Simulation summary

Sn16Zn15PdSb32 in P-4 by HSEsol -> net magnetization 0.00 μB/atom
Hf3Nb2Ga3 in P63/mcm by r²SCAN -> crystal elongation from the Wulff construction 1, flatness of the minimum-surface-energy crystal shape 1, area fraction of the dominant facet family in the Wulff shape 31 %, weighted surface energy γ̄ (Wulff shape) 2.22 J m⁻², formation energy of a 5 nm nanoparticle -0.221 eV/atom, sphericity (Wulff construction) 0.97
6H-perovskite MgBa3Sb2O9 by HSE -> smallest vertical energy difference, up to 5 eV, between the electron band and the next band near the conduction band edge in HSE06 0.75 eV
ordered Ta0.5Nb0.5O2(100) slab in I4_1/a by r²SCAN -> γ_surf 1.06 J m⁻²
Cs3PbCu4(SO4)8 in P1 by r2SCAN+U -> modulus of rigidity 17 GPa, elastic modulus (E) 43 GPa
V5C2 in C2/c, interstitial P (P_i) by r²SCAN (remark: with one C atom pushed out of its site) -> change in cell volume induced by one extra phosphorus atom 13.7 Å3
YBi12O20 in I23 by r²SCAN -> mass density 9.09 g/cm^3, decomposition energy (negative if stable) 60 meV/atom, E_coh 4.09 eV/atom, electronic DOS g(EF) 0.37 per eV per atom
MnFe3Al2 in Cmmm by r²SCAN -> E_form -0.17 eV/atom
InLa2Te in Cmcm by r2SCAN+rVV10 -> calculated bandgap energy 0.00 eV
Sn5SrBa4O15 in P4/mmm by r²SCAN -> mass density 6.99 g/cm^3, decomposition energy (negative if stable) 8 meV/atom, E_coh 5.18 eV/atom
ReP4 in P-1 by r²SCAN -> modulus of rigidity 118 GPa, elastic modulus (E) 287 GPa
LaNi2Ge2 in I4/mmm by r²SCAN -> E_surf for the lowest-energy termination of the most easily formed face 1.04 J m⁻²
Cd2MgTe3 in Cc by DD-RSH-CAM with spin-orbit coupling -> calculated bandgap energy 2.33 eV
Ca3Ti2O7 in Cmc21, Al on Ca's site by the study of a defect in HSE06 (in r2SCAN's lattice) -> donor level below the CBM (HSE06) 0.06 eV, deepest defect level from the nearest band edge (HSE06) 0.06 eV
IrPt5 in P-3m1, (0001) surface, sites: 2 by the study of adsorption in the RPA (on RPBE's orbitals and structures) -> ΔE_RPA(top − best non-top site) for CO -0.04 eV
wurtzite GaN by r2SCANh -> net magnetization 0.00 μB/atom
Zr6O2N(11-21) slab in P-31m by r²SCAN -> γ_surf 1.69 J m⁻²
Ga2Cd3Te6(20-1) slab in C2 by r2SCAN+rVV10 -> ionization energy 5.12 eV
TaS5 in Cmcm by r2SCAN+rVV10 -> V/N 21.1 Å³ per atom
hatchite (PbAgTlAs2S5) by G0W0 with spin-orbit coupling -> calculated bandgap energy 2.17 eV
SnMn3 in Pm-3m by r²SCAN -> bulk modulus B0 78 GPa; vs lab value: SnMn3 (hexagonal kagome, antiferromagnetic, P63/mmc): bulk modulus 64.5 GPa (single crystal, 300 K, resonant ultrasound spectroscopy)
Ti4InN3(10-12) slab in P6_3/mmc by r²SCAN -> WF 3.28 eV
Zn2CdO3(22-1) slab in Cc by r²SCAN (remark: may be polar) -> γ_surf 1.31 J m⁻²
orthorhombic ZnSb in Pbca, (010) surface by r²SCAN -> γ_surf 0.42 J m⁻²